Simulation summary

anisotropic Eliashberg theory in PBEsol run on SrPd2P2 in I4/mmm finished: superconducting critical temperature T_c (anisotropic Migdal–Eliashberg) = 0.8 K; vs expt.: superconducting temperature = 0.7 K (by heat capacity, on a single crystal)
DD-RSH-CAM with spin-orbit coupling run on Ti4La4SrO15 in P-3c1 finished: calculated band gap = 5.2 eV; vs expt.: band gap = 3.82 eV (powder, diffuse reflectance onset)
r2SCAN, from the Fermi surface run on Mn3W3C in P4/mmm finished: direction-averaged plasma frequency = 3.75 eV
r2SCAN run on Mg2SrAs2 in I4/mmm finished: density ρ = 3.89 g/cm^3, formation energy ΔE_cp relative to the most competing phases = 136 meV/atom, E_coh per atom = 3.22 eV per atom
r2SCAN+rVV10 run on Ba2N3 in P-1 (remark: the magnetic order is undecided) finished: net magnetization = 0.1 μB per atom
r2SCAN run on BePdSi3 in P-4m2 finished: density ρ = 4.02 g/cm^3, formation energy ΔE_cp relative to the most competing phases = 389 meV/atom, E_coh per atom = 4.23 eV per atom, D(E_F) = 0.37 per eV per atom
r2SCAN+rVV10 run on K3Sb in P63/mmc finished: net magnetization = 0.0 μB per atom
r2SCAN run on La3ONS2 in C2/m finished: Wigner coherence term as a fraction of the total lattice thermal conductivity at 300 K (r2SCAN, Boltzmann transport) = 4 %, four-phonon contribution to the total scattering rate of heat-carrying phonons at 300 K (BTE, r2SCAN) = 7 %
r2SCAN, of the electrons alone run on ZrBaN2 in P4/nmm finished: refractive index = 2.603, birefringence magnitude = 0.046
r2SCAN run on SrLiN2 in Amm2 (remark: the magnetic order is undecided) finished: net magnetization = 0.0 μB per atom
r2SCAN run on K5CdP2 in P-3m1 finished: density ρ = 1.88 g/cm^3, E_coh per atom = 1.89 eV per atom, D(E_F) = 0.221 per eV per atom
r2SCAN+rVV10 run on Tl2Y2N in P-3m1 finished: net magnetization = 0.0 μB per atom
r2SCAN run on D024 TiPt3 in P63/mmc finished: spin polarization of the current (negative for minority spin) = 0.0 %, lowest Drude plasma frequency in any crystal direction = 1.37 eV, plasma frequency maximized over polarization directions = 1.84 eV, ρλ figure of merit = 72.1 10⁻¹⁶ Ω m², ρ_0λ along the optimal transport axis = 50.1 10⁻¹⁶ Ω m², highest ρλ among the transport axes = 92.3 10⁻¹⁶ Ω m²
r2SCAN run on LiCrHf2N4 in I-4m2 finished: shear modulus μ = 163.6 GPa, E-modulus = 394 GPa
PBE run on Bi2PbO4 in R-3m finished: average volume per atom = 21 Å^3/atom
PBEsol run on SmKO2 in R-3m finished: thermal pressure coefficient at 300 K (PBEsol) = 3.27 MPa/K, absolute value of the mean linear thermal expansion coefficient at 300 K (PBEsol) = 14.2 10⁻⁶/K
r2SCAN run on PbSr3S4 in P4/mmm finished: calculated band gap = 1.7 eV
r2SCAN run on GaLu2TlS4 in R-3m finished: CBM effective mass = 1.10 m₀
r2SCAN+rVV10 run on Tl3CaO in P4/mmm finished: net magnetization = 0.0 μB per atom
r2SCAN+rVV10 run on NbSr2O4 in I4/mmm finished: width of the transparency window above the lowest plasmon = 2.60 eV, width of the photon-energy interval showing hyperbolic behaviour = 0.55 eV, chroma C* = 5, L* = 31, CIELAB red–green component = -3, b* component in CIE L*a*b* color space = -4
r2SCAN+rVV10 run on LuInS2 in R-3m finished: net magnetization = 0.0 μB per atom
PBEsol, for the best-conducting or the mean polarisation run on ScHfN2 in R-3m, wavelength: 633, thickness: 10 finished: lowest plasmon energy ħω_p (highest-conductivity or averaged polarization) = 2.33 eV
r2SCAN+rVV10 run on CuAgLu2Te4 in P2/m finished: static dielectric constant = 16
r2SCAN run on HfZr5 in P-62m finished: ΔH_f = 0.0 eV per atom
r2SCAN+rVV10 run on Ti7C4O4 in P-3m1 finished: spin polarization of the current (negative for minority spin) = 0.0 %, square root of the Fermi-surface average of v_F² = 3.32 10⁵ m/s, lowest Drude plasma frequency in any crystal direction = 0.42 eV, ρλ figure of merit = 15.4 10⁻¹⁶ Ω m², ρ_0λ along the optimal transport axis = 10.4 10⁻¹⁶ Ω m², highest ρλ among the transport axes = 799.6 10⁻¹⁶ Ω m²
HSE06 run on GaRbSbH in P3m1 finished: calculated minimum direct band gap = 1.35 eV, density ρ = 4.33 g/cm^3
r2SCAN run on NbMoTe in P4/nmm, wavelength: 633, thickness: 10 finished: smallest principal value of ħω_p = 1.10 eV, R at 633 nm = 56 %, plasmonic quality factor −ε_1/ε_2 at 633 nm = 0.00, L* = 78, CIELAB red–green component = 4, b* component in CIE L*a*b* color space = 0.00
r2SCAN, of the electrons alone, at long wavelengths run on TlIO3 (thallous iodate) in R3m finished: refractive index = 2.067, birefringence magnitude = 0.159; vs expt.: TlIO3 (phase not stated): refractive index = 1.81 (at 1064 nm, along c, 298 K)
r2SCAN+rVV10 run on AcLaTe in I4/mmm finished: ΔH_f = -1.2 eV per atom
HSE06+D3 run on rock-salt tin monoselenide in Fm-3m finished: average volume per atom = 26 Å^3/atom; vs expt.: volume = 27.27 Å³/atom (diffraction)
r2SCAN run on TaO3 (tantalum trioxide) in Pm-3m finished: net magnetization = 0.2 μB per atom
r2SCAN run on In8CdNi2 in Cmmm finished: net magnetization = 0.0 μB per atom